Compound & Symmetry & System & Theory & Result & lab value \\
\hline
rhombohedral Ba1 F1 O2 & R3m, rhombohedral & S atom occupying an O lattice site (4-fold site), 1 in 16 & r²SCAN & lattice constant a 4.785 Å; lattice constant c 9.625 Å; mean distance from the doped site to its nearest neighbour 1.522 Å; change in volume per atom 2.508 % & - \\
D024 TiPt3 & P63/mmc & (0001) surface, 6.7 Å film & r2SCAN+D3(BJ)-ATM+SOC & work function 5.24 eV & TiPt3 (Pm-3m): work function = 5.02 eV (single crystal, (111) face, ultraviolet photoelectron spectroscopy) \\